Simulation summary

1. Pt12CuNi2 (No. 87): EAM (force field) bulk modulus 274 GPa
2. antimony(V) oxide (No. 15): SevenNet-0 (machine-learned potential) formation energy -1.3 eV per atom; vs experiment: formation enthalpy -971.9 kJ/mol (298 K)
3. Pb2Zn2S3Te (No. 38), under an applied pressure of 2 GPa: DFT-PBEsol volume 26 Å³ per atom
4. post-perovskite Fe2O3 (Cmcm), -2.4% biaxial strain in the (001) plane: DFT-r2SCAN calculated band gap 0.0 eV; vs experiment: unstrained Fe2O3 (α, R-3c): band gap 2.2 eV (pure)
5. Ta2CoAl3 (P63/mmc): MACE-MPA-0 (machine-learned potential) lowest optical phonon at the zone centre (negative if imaginary) 89.31 cm⁻¹
6. Cu2HgGeSe3Te (No. 8), +3.6% uniaxial deformation along [010]: PET-MAD-S 1.6 (machine-learned potential) energy relative to the unstrained cell 5.373 meV/atom, uniaxial stress, positive in tension 1.921 GPa
7. Se2S (No. 1), (001) plane strained biaxially by -1.2%: HSE06+D3 (remark: doubtful) hole mass (harmonic mean over directions) 1.300 m_e
8. BaIrPbO6 (P312): TM volume 17 Å³ per atom
9. 1T-TaTe2 (P-3m1): BEEF-vdW volume 29 Å³ per atom; vs experiment: TaTe2 (C2/m): volume 26.32 Å³/atom (diffraction)
10. chlorine (No. 64): vdW-DF-cx lowest optical phonon at the zone centre (negative if imaginary) 12.33 cm⁻¹
11. NaMgYI6 (No. 149): DFT-PBEsol hole mass (harmonic mean over directions) 0.891 m_e, shear modulus (Hill average) 6.87 GPa, Young's modulus (Hill average) 17.92 GPa, elastic constant C11 30.07 GPa, elastic constant C12 13.71 GPa
12. Ni8Al (I4/mmm): DFT-PBEsol transverse speed of sound in a polycrystal 3.405 km/s, elastic Debye temperature 515.8 K